Calculations on α-Al₄SiC₄ (-1.5% (0001) biaxial strain) with HSE06 yield a mean atomic volume of 10.9 Å3/atom. Experimentally, unstrained Al4SiC4 (P63mc) has a volume of 11.20 Å³/atom (298 K, diffraction). Calculations on bismuth antimonate (space group I4₁/a, tetragonal) with SG4 yield a conduction-band effective mass of 0.75 m0. Calculations on Y₃PtGa₃Si₂ (space group P6̄2m, hexagonal) with SevenNet-0 (machine-learned potential) (remark: without LO-TO splitting) yield a highest Γ-point phonon frequency of 236 cm^-1. Calculations on Fr₂SeS₂ (space group Cmc2₁, orthorhombic) with PET-MAD-S 1.6+D3(BJ) (machine-learned potential) yield a ΔH_f of -0.99 eV atom⁻¹. With HSE06, we obtain for YLa (space group P6̄m2, hexagonal) (remark: doubtful: it includes the strain energy of another functional's geometry) a ΔH_f of 0.05 eV atom⁻¹. With r²SCAN, we obtain for InAlSe₂ (space group R3m, rhombohedral) a mean atomic volume of 23.3 Å3/atom. Calculations on Ba₃SrCaO₅ (space group Cm, monoclinic) with PBEsol yield a mean atomic volume of 18.5 Å3/atom. Calculations on LaNbAl₄ (space group F4̄3m, cubic) with PBEsol yield a polycrystalline longitudinal sound velocity of 5.519 km/s, a polycrystalline shear wave velocity of 2.834 km/s and a θ_D from the mean sound velocity of 355.6 K. With HSE06, we obtain for TaWMoRh (space group P4mm) a calculated electronic band gap of 0.00 eV. Calculations on Pb₂Hg₄Se₃S₃ (space group P1, triclinic) with PET-OMAD-S (machine-learned potential) (remark: without LO-TO splitting) yield a highest Γ-point phonon frequency of 265 cm^-1. Calculations on TiSnS₂Te₂ (space group P3m1, trigonal) with rVV10 (remark: without LO-TO splitting) yield a highest Γ-point phonon frequency of 310 cm^-1. Calculations on TiZr₅N₆ (space group P4/mmm, tetragonal) with LDA yield a mean density of states in a window of roughly ±0.4 eV centred on E_F of 0.348 states/eV per atom. With LDA, we obtain for MgLu₃N (space group Pm3̄m, cubic) a polycrystalline Poisson's ratio ν (Hill average) of 0.239, a polycrystalline longitudinal sound velocity of 4.250 km/s, a polycrystalline shear wave velocity of 2.489 km/s and a θ_D from the mean sound velocity of 303.7 K. With HSE06, we obtain for Nb3Cr (space group P4/mmm) a K_0 of 189 GPa. Calculations on InGa₆Sb₇ (space group I4̄m2, tetragonal) with PET-MAD-S 1.6 (machine-learned potential) yield a K_0 of 47 GPa. With r²SCAN, we obtain for CsVSSe2 (space group P-1) a highest spin moment of any atom of 1.030 Bohr magnetons. Calculations on In4AsSb3 (space group Pmm2) (+1% biaxial strain in the (001) plane) with HSE06 yield a mean atomic volume of 33.6 Å3/atom. Calculations on Ga₂AlP₂As (space group I4̄m2, tetragonal) with RS-DDH yield a calculated E_g^dir of 2.085 eV. With MACE-MPA-0 (machine-learned potential), we obtain for Zn5S2Se2Te (space group R3m) (+3% biaxial strain in the (10-10) plane) a wavenumber of the lowest-lying optical phonon at the Brillouin zone centre (negative if imaginary) of 33.75 cm^-1. With MACE-MPA-0 (machine-learned potential), we obtain for ZnAl₂SeTe₃ (space group P1, triclinic) a ΔH_f of -0.58 eV atom⁻¹. With LDA, we obtain for LaLuCu₂O₂Te₂ (space group P4mm, tetragonal) (with the lattice vectors of LaLuCu₂O₂Se₂) a calculated E_g^dir of 1.097 eV. Calculations on Sr2Zn2Al (space group Immm) with PBEsol yield a mean atomic volume of 25.5 Å3/atom. Calculations on SrCaLi₂P₂ (space group P3̄m1, trigonal) with PBEsol yield a hole effective mass m_h* harmonically averaged over directions of 0.246 m0, a Hill shear modulus of 40.28 GPa, a modulus of elasticity (Hill average) of 95.33 GPa, an elastic tensor component C11 of 116.8 GPa and an elastic tensor component C12 of 23.11 GPa. Calculations on Na₂AgAuTe₂ (space group P6̄m2, hexagonal) with HSE06 yield a calculated electronic band gap of 0.00 eV. Calculations on Sn₃InN (space group Pm3̄m, cubic) with MACE-MPA-0 (machine-learned potential) yield a Hill shear modulus of 2.29 GPa, a modulus of elasticity (Hill average) of 6.73 GPa, an elastic tensor component C11 of 41.49 GPa, an elastic tensor component C12 of 33.65 GPa, an elastic tensor component C44 of 1.57 GPa and a polycrystalline Poisson's ratio ν (Hill average) of 0.469. Calculations on LaY₂NC₂ (space group P3̄m1, trigonal) (-1% (0001) biaxial strain) with r²SCAN yield a lattice constant a of 3.573 Å, a unit cell dimension c of 9.163 Å, a theoretical density of 5.816 g/cm³, a mean NN distance of 2.539 Å, a d_min(Y–first shell) of 2.485 Å and a longest Y–neighbour distance in the first coordination sphere of 2.561 Å. Calculations on Sc6InGaN8 (space group R3m) with r²SCAN (remark: doubtful) yield a c-axis κ_lat at 300 K of 5.964 W m⁻¹ K⁻¹. With optB88-vdW, we obtain for CuZn₂AlS₄ (space group I4̄2m, tetragonal) a mean atomic volume of 19.5 Å3/atom. With PBEsol, we obtain for CaY₂InS (space group P4/mmm, tetragonal) a wavenumber of the lowest-lying optical phonon at the Brillouin zone centre (negative if imaginary) of 49.60 cm^-1. With LDA, we obtain for Ge₂SSe₃ (space group Cm, monoclinic) a conduction-band effective mass of 0.51 m0. With GFN1-xTB (tight binding), we obtain for Ge₂Si (space group Imma, orthorhombic) a mean atomic volume of 23.5 Å3/atom. Calculations on Cu₈Al (space group I4/mmm, tetragonal) with PET-OMat-S (machine-learned potential) yield a Hill shear modulus of 49.48 GPa, a modulus of elasticity (Hill average) of 132.5 GPa, an elastic tensor component C11 of 225.1 GPa, an elastic tensor component C12 of 67.63 GPa, an elastic tensor component C13 of 119.9 GPa and an elastic tensor component C33 of 170.2 GPa.